With SevenNet-l3i5 (machine-learned potential), we obtain for trigonal Cr<sub>2</sub>HfCN<sub>2</sub> (space group P3m1) an E<sub>form</sub> of -0.63 eV/atom. With HSE, we obtain for a two-dimensional (2D) nanosheet of InSe (indium monoselenide) an E<sub>vac</sub> − E<sub>VBM</sub> of 6.45 eV. With GLLB-SC, we obtain for rhombohedral GeS (germanium monosulfide) (space group R3m) (-2% uniaxial strain along [0001]) a theoretical direct gap E<sub>g</sub>,dir of 0.373 eV. Measurements on unstrained GeS (Pnma) find a smallest direct gap of 1.59 eV (single crystal, 295 K, photoreflectance). With LDA, we obtain for trigonal CdZn<sub>5</sub>S<sub>6</sub> (space group P3m1) a bulk modulus of 82 GPa. Calculations on ErCoCuB2 (space group I-4m2) with MACE-MPA-0 (machine-learned potential) yield a lowest ω<sub>opt</sub>(Γ) (< 0 if imaginary) of 117.5 cm⁻¹. Calculations on rhombohedral Sc<sub>2</sub>BiAlO<sub>6</sub> (space group R3) with MS2 yield a hole effective mass (harmonic mean over directions) of 2.472 m0. Calculations on monoclinic ordered PtGe<sub>0.375</sub>Si<sub>0.625</sub> (space group Pm) (-1% uniaxial strain along [100]) with PET-OMAD-S (machine-learned potential) yield a volume of 15.3 Å^3/atom. Calculations on InAlAsN (space group Pmm2) (+1.5% biaxial strain in the (001) plane) with PBE+D3 yield a theoretical band gap of 0.00 eV.